Computed values

crystal  space group  case  theory  remark  result  measured
Sc3GaAl2N6  P1  Hg substituting for Al (site 1 of 2), 1 in 4  optB86b-vdW  doubtful: the moment doesn't fit the electron count, so bands are partly filled on this k-mesh  calculated width of the largest electronic gap close to EF 1.200 eV; calculated HOMO-LUMO gap 0.000 eV  -
ScAl3N4  Pm-3m, No. 221  -  optB86b-vdW  -  calculated width of the largest electronic gap close to EF 2.073 eV; calculated HOMO-LUMO gap 2.073 eV  -
K2SbNbO6  Pmm2  neutral Sb vacancy, 40-atom cell  PBEsol  -  calculated width of the largest electronic gap close to EF 1.503 eV; calculated HOMO-LUMO gap 0.000 eV  -
NaSbTe2  R-3m, No. 166  -  PBEsol  -  calculated width of the largest electronic gap close to EF 0.683 eV; calculated HOMO-LUMO gap 0.683 eV  NaSbTe2 (alloy, Fm-3m): band gap 0.47 eV
CsNiCl3  P63/mmc  -  HSE06  doubtful  calculated width of the largest electronic gap close to EF 4.115 eV  optical gap 3.51 eV (powder, diffuse reflectance)
Al4TeSeS2  P3m1, No. 156  -  HSE06  -  calculated width of the largest electronic gap close to EF 1.054 eV; calculated HOMO-LUMO gap 1.054 eV  -
Mg2Zn3S5  Cm, No. 8  neutral sulfur vacancy (V_S) (site 5 of 5), periodic cell with 30 atoms  HSE06@PBE  -  calculated width of the largest electronic gap close to EF 2.524 eV; calculated HOMO-LUMO gap 2.524 eV  -
Mg2ZnO3  P-3m1, No. 164  copper on the magnesium site (Cu_Mg) (site 3 of 3), 1 in every 16 substituted  PBEsol  -  calculated width of the largest electronic gap close to EF 1.324 eV; calculated HOMO-LUMO gap 0.000 eV  -